cadmium aluminum oxide CdAl2O4 in No. 62; DFT (PBEsol); Voigt–Reuss–Hill shear modulus 103.2 GPa; polycrystalline Young's modulus (Hill) 265.6 GPa; Poisson's ratio (Voigt–Reuss–Hill average) 0.288; polycrystalline longitudinal sound velocity 7.721 km/s; transverse elastic wave velocity in the polycrystal 4.216 km/s
magnesium gold phosphide MgAuP in No. 129; r2SCAN meta-GGA; mass per unit volume 7.838 g cm⁻³; mean NN distance 2.607 Å; unit-cell parameter a 4.069 Å; unit cell dimension c 6.455 Å; average distance from the Au site to its 12 nearest neighbors 2.841 Å
barium tin lead oxide Ba2SnPbO6 in No. 12, -1% uniaxial deformation along [100]; r2SCAN meta-GGA (remark: without LO-TO splitting); highest phonon wavenumber at q = 0 (without LO–TO splitting) 697 1/cm
Mg6SSe2Te3 in No. 6, +1.2% (100) biaxial strain; r2SCAN+D3(BJ)-ATM; average high-frequency dielectric constant 4.626; direction-averaged n(0) 2.151
Ir-Al compound IrAl3 in No. 164; r2SCAN meta-GGA; intrinsic resistivity at 300 K 10.9 micro-ohm cm
MgAuZn2 in I4/mmm, on the lattice of MgPdZn2; DFT-LDA; calculated band gap Eg 0.00 eV
MoSTe in No. 160, -1% (0001) biaxial strain; r2SCAN+D3(BJ); average volume per atom 20.8 A^3/atom
Ba-Ca-La-Rh compound BaCaLa2Rh in No. 123; LAK; density of states within about 0.2 eV of the Fermi energy 0.823 states/eV per atom
AsCoS in No. 31, [010], [001] shear strain component = +3.6%; CHGNet 0.3.0 (machine-learned potential) (remark: without LO-TO splitting); highest phonon wavenumber at q = 0 (without LO–TO splitting) 247 1/cm
Mg-Ni-Au compound Mg2NiAu in No. 225; r2SCAN meta-GGA; density of states within about 0.2 eV of the Fermi energy 0.414 states/eV per atom; ⟨vF⟩ 8.339 10⁵ m/s; Drude ħω_p (rms average over x, y and z) 7.321 eV; directionally averaged resistivity–mean free path product 8.210 10⁻¹⁶ Ω m²
zirconium telluride ZrTe3 in No. 11; optPBE-vdW; average volume per atom 30.7 A^3/atom; vs lab value: volume 28.95 Å³/atom (293 K, diffraction)
Sc-Ni-Zn-In compound Sc3Ni6ZnIn2 in No. 71; SevenNet-0 (machine-learned potential); average volume per atom 14.9 A^3/atom
indium phosphide InP in No. 136; HSE06 hybrid DFT; calculated Eg^dir 1.611 eV; vs lab value: InP (cubic (-43m), F-43m): band gap 1.35 eV
InGaAl4Sb6 in P3m1; DFT (PBEsol); K0 51 GPa
Ru-Cu-Al compound Ru2CuAl6 in No. 164; PET-OMAD-S (machine-learned potential); heat of formation -0.22 eV atom⁻¹
Sc3Ir2In in P4/mmm; PET-OMAD-S (machine-learned potential); elastic modulus C44 68.32 GPa; Poisson's ratio (Voigt–Reuss–Hill average) 0.283; polycrystalline longitudinal sound velocity 4.253 km/s; transverse elastic wave velocity in the polycrystal 2.340 km/s; Debye temperature ΘD from the average sound velocity 295.6 K
Bi4S3Sb2 in No. 164; rVV10 (remark: without LO-TO splitting); highest phonon wavenumber at q = 0 (without LO–TO splitting) 206 1/cm
GeSi5 in No. 119, under an applied pressure of 1 GPa; vdW-DF3-opt2; calculated Eg^dir 0.565 eV
CsKLi2Se4Zr in No. 3, -2% uniaxial deformation along [100]; DFT (PBEsol) (remark: without LO-TO splitting); highest phonon wavenumber at q = 0 (without LO–TO splitting) 426 1/cm
Ta-Co-Al compound Ta2CoAl3 in No. 166; DFT (PBEsol); heat of formation -0.40 eV atom⁻¹
ordered GeS0.5Te1.5 in No. 8; BEEF-vdW; heat of formation -0.08 eV atom⁻¹
LuGeTe3 in P-31m; LMBJ; direction-averaged hole mass mh (harmonic mean) 0.370 m0
Cl3HHg in No. 2, under an applied pressure of 3 GPa; rVV10; average volume per atom 21.0 A^3/atom
ordered Sn0.4Ge0.6Se0.2Te0.8 in No. 160, -2.4% (11-20) biaxial strain; optB88-vdW; calculated Eg^dir 0.404 eV